First-principles data

ytterbium(II) chloride (YbCl2) in Pbca, no. 61 by vdW-DF3-opt2 -> E_form -2.5 eV per atom [measured: formation enthalpy -800 kJ/mol (298 K)]
titanium(III) oxychloride (TiOCl) in Pmmn, no. 59 by optB86b-vdW -> E_form -2.5 eV per atom [measured: formation enthalpy -761.5 kJ/mol (FeOCl type, 298 K)]
tellurium tetraiodide (TeI4) in I4_1/amd, no. 141 by vdW-DF2 -> E_form -0.1 eV per atom [measured: TeI4 (phase not stated): formation enthalpy -35.9 kJ/mol, or -0.0744 eV/atom (298.15 K, heat of solution)]
Na2B8O13 in P21/c by BEEF-vdW, with its ensemble's spread -> E_form -2.4 eV per atom [measured: formation enthalpy -5902.8 kJ/mol (298 K)]
Na2Ta4O11 in R-3c by vdW-DF2 -> E_form -3.1 eV per atom
H-phase Ti2AlN by PBE+D3 -> E_form -1.2 eV per atom
fluorite-type CoSi2 in Fm-3m by GGA-PBE -> E_form -0.5 eV per atom [measured: formation enthalpy -98.7 kJ/mol (powder, 298 K, Knudsen effusion mass spectrometry)]
Zr5Pb3 in P6_3/mcm, no. 193 by r2SCANh -> E_form -0.4 eV per atom [measured: formation enthalpy -404 kJ/mol (give or take 0.032, by direct synthesis calorimetry)]
Zr2InC MAX phase in P63/mmc by B3LYP -> E_form -0.8 eV per atom
Sr2(VO)3(SeO3)5 in Pnma by r2SCAN+U -> E_form -1.9 eV per atom
ferberite (iron tungstate) in P2/c, no. 13 by vdW-DF2 -> E_form -2.1 eV per atom [measured: formation enthalpy -1155 kJ/mol (298 K)]
monoclinic WO2 in P21/c by r2SCAN+U -> E_form -2.0 eV per atom [measured: formation enthalpy -570 kJ/mol (298 K)]
K2O2 in Cmce by vdW-DF3-opt2 -> E_form -1.2 eV per atom [measured: formation enthalpy -494.1 kJ/mol (298.15 K)]
delta-AuSn by vdW-DF3-opt2 -> E_form -0.2 eV per atom [measured: formation enthalpy -30.5 kJ/mol (at 273 K, by metal solution calorimetry)]
red bronze KMo3O9 in C2/m, no. 12 by optB88-vdW -> E_form -2.2 eV per atom
L12 TaRh3 in Pm-3m, no. 221 by r2SCAN-L -> E_form -0.6 eV per atom
mixed-valence perovskite CsAuBr3 by r2SCANh -> E_form -1.1 eV per atom
chalcopyrite silver indium telluride by HSE06, corrected for spin-orbit coupling -> E_form -0.4 eV per atom [measured: formation enthalpy -115.1 kJ/mol, or -0.2982 eV/atom (powder, 298 K, solid-state EMF at 420-489 K)]
LaAgSb2 in P4/nmm, no. 129 by LAK -> E_form -0.7 eV per atom
Pb4(BO3)2(SO4) in P21/c by optB88-vdW -> E_form -1.8 eV per atom
orthorhombic perovskite neodymium scandate by HSE06+D3 -> E_form -3.7 eV per atom
BaHgS2 in Pmc2_1, no. 26 by LAK -> E_form -1.3 eV per atom
Sr2SnSe5 in P2_12_12, no. 18 by GGA-PBE -> E_form -1.2 eV per atom
naquite (iron monosilicide) by RPBE -> E_form -0.4 eV per atom [measured: formation enthalpy -19 kcal/mol (298 K)]
demicheleite-(Br) (bismuth sulfobromide) in Pnma, no. 62 by r2SCAN-L -> E_form -0.7 eV per atom [measured: formation enthalpy -168 kJ/mol (give or take 0.02, at 298 K, from decomposition pressures)]
β-NaFeO2-type lithium thioindate by GGA-PBEsol -> E_form -0.9 eV per atom
ScAu2 in I4/mmm, no. 139 by MS2 -> E_form -0.8 eV per atom [measured: formation enthalpy -250.2 kJ/mol (high-temperature direct synthesis calorimetry)]
Rb4Ge(P2S6)2 in C2/c, no. 15 by rev-vdW-DF2 -> E_form -0.7 eV per atom
KZn4(BO3)3 in P2/c, no. 13 by r2SCAN+rVV10 -> E_form -2.2 eV per atom
Heusler LiPd2Ge in Fm-3m, no. 225 by BEEF-vdW -> E_form -0.6 eV per atom
boron sulfide-I by PBE+D3 -> E_form -0.4 eV per atom [measured: formation enthalpy -60.3 kcal/mol, or -0.523 eV/atom (298.15 K, crystalline)]
C15 GdIr2 by vdW-DF2 -> E_form -0.9 eV per atom [measured: formation enthalpy -210 kJ/mol (powder, direct synthesis calorimetry)]